First-principles data

| Crystal | Space group | Theory | Calculated band gap [eV] | expt. |
|---|---|---|---|---|
| orthorhombic Ag2ZrSe2O6F2 | Cmce, #64 | HSE06 | 4.0 | band gap = 3.12 eV (powder, 295 K, diffuse reflectance) |
| cubic Sc3SbS3 | I4132, #214 | HSE06 | 0.5 | - |